Calculated properties

With GGA-PBEsol, we obtain for Ga3AlSe6 (Cm, monoclinic) a mean clamped-ion dielectric constant of 6.034 and a directionally averaged long-wavelength refractive index of 2.457.
With SevenNet-0 (machine-learned potential), we obtain for Zn2Fe (Cmcm, orthorhombic) (remark: doubtful: it relaxed to a cell whose proportions differ from the given one's by over 8%) a volume per atom of 13.6 Å3/atom.
With MACE-MPA-0+D3(BJ) (machine-learned potential), we obtain for AlGaNP (P3m1, trigonal) (+3% [0001] uniaxial strain) a volume per atom of 15.5 Å3/atom.
Calculations on Ag2CuAu3 (C2/m, monoclinic) (+3% [010] uniaxial strain) with rev-vdW-DF2 yield an electronic density of states near the Fermi level (within about 0.2 eV) of 0.275 states/eV per atom.
With r²SCAN, we obtain for SrKCO3F (P-6m2, hexagonal) a unit-cell edge length a of 5.252 Å, a c of 4.716 Å, a ρ of 3.032 g/cm^3 and a mean nearest-neighbour distance of 1.832 Å. In experiments on SrKCO3F (P-6m2), a = 5.26, c = 4.696 Å (293 K, diffraction).
Calculations on MgCaCs2As2 (P-4m2, tetragonal) with PET-OMat-S (machine-learned potential) yield a second-order elastic constant C44 of 8.76 GPa, a VRH Poisson's ratio of 0.242, a polycrystalline longitudinal sound velocity of 3.006 km/s, a polycrystalline shear wave velocity of 1.753 km/s and a Debye temperature from elastic constants of 177.3 K.
Calculations on Al2Sc2InYN6 (Cm, monoclinic) with r²SCAN yield a direction-averaged hole mass mh (harmonic mean) of 0.587 m_0, a highest zone-center phonon frequency of the computed cell of 689.2 cm-1 and an energy of mixing ΔE_mix (reference states: YScAlN3 and InScAlN3, both in space group C2/m) of -0.510 meV atom⁻¹.
Calculations on BaCu2Si2N (I4/mmm) with GGA-PBEsol yield an electronic density of states near the Fermi level (within about 0.2 eV) of 0.303 states/eV per atom, a GH of 49.28 GPa, a Hill Young's modulus EH of 127.8 GPa, a second-order elastic constant C11 of 160.2 GPa, a second-order elastic constant C12 of 56.83 GPa and a second-order elastic constant C13 of 75.50 GPa.